| Formula | Space group | Case | Functional | Cell volume per atom [Å^3/atom] | lab value |
|---|---|---|---|---|---|
| CV₂ | #164 | +1% strain applied along the [0001] axis | r2SCAN meta-GGA | 10.8 | unstrained CV2 (Pbcn): volume = 10.99 Å³/atom (diffraction) |